formula; space group; system; method; result; measured
WCa₂TeO₈; I4̄; -2% biaxial strain in the (100) plane; r2SCAN; "lattice constant c 11.13 Å; density 5.613 g/cm³; mean distance to the nearest neighbour 1.913 Å; shortest distance from O to its first shell of neighbours 1.793 Å; longest distance from O to its first shell of neighbours 1.834 Å; strain normal to the (100) plane 1.948 %"; -
GaSbSeTe₂; -; two-dimensional crystal, on the lattice of InSbSeTe2; PBEsol; lowest optical phonon at the zone centre (negative if imaginary) -28.12 cm⁻¹; -
MoSnS₄; P6̄m2; +1.2% biaxial strain in the (0001) plane; rev-vdW-DF2; volume 20.4 Å³ per atom; -
GeBi₂S₂Te₂; I4̄m2; at 4 GPa; PBEsol; calculated band gap 0.00 eV; -
Pb₂Cs₂Cl₃Br₃; Pmm2; -; HSE06@PBE; calculated band gap 2.36 eV; CsPbBr1.5Cl1.5 (alloy, Pnma): band gap 2.6 eV (diffuse reflectance)
NiCuPt; F4̄3m; -; MACE-MPA-0 (machine-learned potential); energy of formation 0.36 eV per atom; -
Ni₂CuBa₂O₅; Cmmm; -; r2SCAN; largest spin moment on one atom 1.500 μB; -
Al₃GaO₆; R3; +2.4% biaxial strain in the (0001) plane; GW (G₀W₀@PBE); calculated band gap 6.24 eV; Al3GaO6 (alloy, R-3c): band gap 7.88 eV (film, XPS energy-loss onset)